Calculated properties

Crystal; Space group; Functional; Average volume per atom [Å3/atom]; experiment
cadmium germanium phosphide chalcopyrite; -; DFT-HSE06; 22.5; volume 22.15 Å³/atom (diffraction)
tetragonal BaHfN2; P4/nmm, #129; DFT-HSE06; 17.9; -
rhombohedral Li2TcI6; R-3, #148; r2SCAN+rVV10; 32.5; -
tetragonal Sc2Ni2In; P4/mbm, #127; DFT-PBEsol; 16.5; -
NaCo3O6; C2/m; DFT-r2SCAN; 11.2; -
rhombohedral TlLa2I2; R-3m, #166; r2SCAN+rVV10; 38.9; -
TiCu3Zn; Pnma; DFT-r2SCAN; 12.7; -
VS2I2; P-1; DFT-r2SCAN; 29.4; -